Computed values

Within PET-OMAD-S (machine-learned potential), Cd1 S2 Te1 Zn2 (P3m1, trigonal) is found to have a cell volume per atom of 23.9 A^3/atom. Mo2 Nb1 Ta1 (Fm-3m, cubic) (on the lattice of NbWMo2) was studied in r2SCAN, where its e-ph coupling constant equals 0.266 and its electron MFP at 300 K equals 16.93 nm. Ag1 Al2 Ti1 (P-6m2, hexagonal) was studied in r2SCAN, where its intrinsic resistivity at 300 K equals 23.8 μΩ cm. Within PBE, fluorite-type BaF2 (at 7.5 GPa) is found to have a cell volume per atom of 18.8 A^3/atom. When BaF2 (Fm-3m) at ambient pressure is measured, the volume is 19.86 Å³/atom (diffraction). Within HSE06@PBE, ZnGa2Se4 (I-4) (on the lattice of ZnIn2Se4) is found to have a calculated lowest direct bandgap of 2.020 eV. When unstrained ZnGa2Se4 (defect chalcopyrite, I-4) is measured, the band gap is 2.2 eV (298 K, approximate). Within GFN1-xTB (tight binding), BN (Fmm2) (-1.5% biaxial strain in the (010) plane) is found to have a calculated lowest direct bandgap of 3.973 eV. Measurements on BN (hexagonal (layered), P63/mmc) find a smallest direct gap of 6.42 eV (film, 300 K, photocurrent excitation spectroscopy). Al1 N2 Sc1 (P4/mmm, tetragonal) (+3.6% uniaxial strain along [110]) was studied in PET-MAD-S 1.6 (machine-learned potential), where its ΔE vs. the undeformed cell equals 12.46 meV atom⁻¹ and its longitudinal stress in uniaxial tension (+) or compression (−) equals 10.40 GPa. WC-type MoP was studied in PBE, where its density of electronic states g(E) within roughly 0.2 eV on either side of the Fermi level equals 0.406 states/eV per atom, its mean Fermi speed equals 6.020 10⁵ m/s, its Drude plasma energy ħω_p averaged over directions equals 5.389 eV, its free-carrier plasma energy in the ab plane equals 5.090 eV, its Drude plasma energy ħω_p along the c axis equals 5.941 eV and its bulk resistivity × MFP, directional mean equals 11.21 10⁻¹⁶ Ω m². Within PBEsol, Zr2Ni (I4/mcm) (at 1.5 GPa) is found to have a cell volume per atom of 17.5 A^3/atom. When Zr2Ni (I4/mcm) at ambient pressure is measured, the volume is 18.47 Å³/atom (diffraction). B2 AlPt (Pm-3m, cubic) was studied in MACE-MPA-0 (machine-learned potential), where its enthalpy of formation equals -0.93 eV atom⁻¹. Experimentally, AlPt (P213) has a formation enthalpy of -199.9 kJ/mol (quoted from the de Boer and Pretorius compilations). Ca1 Sb2 Zn2 (P-3m1, trigonal) (at 1 GPa) was studied in r2SCAN, where its calculated lowest direct bandgap equals 0.172 eV. Measurements on Ca1 Sb2 Zn2 (P-3m1) at ambient pressure find a band gap of 0.26 eV (polycrystal, thermal gap from the Seebeck maximum). Within PBEsol, Al1 Ga1 P2 (P3m1, trigonal) (at 8 GPa) is found to have a frequency of the lowest Γ-point optical mode (negative values denote imaginary frequencies) of 72.29 cm-1, an average lattice thermal conductivity at 300 K of 48.52 W/(m K), a phonon thermal conductivity perpendicular to the c-axis at 300 K of 52.51 W/(m K), a κ_L along the c axis at 300 K of 40.53 W/(m K) and an average κ_L at 300 K (isotopically pure) of 49.91 W/(m K).